Computed values

We ran Tersoff (force field) on wurtzite GaN in P63mc (+3% biaxial strain in the (11-20) plane) and found that its volume per atom is 11.8 Å³/atom. In the lab, unstrained GaN (P63mc) shows a volume of 11.52 Å³/atom (diffraction). We ran MACE-MPA-0 (machine-learned potential) on rhombohedral Al3GaO6 in R3 and found that its volume per atom is 9.0 Å³/atom.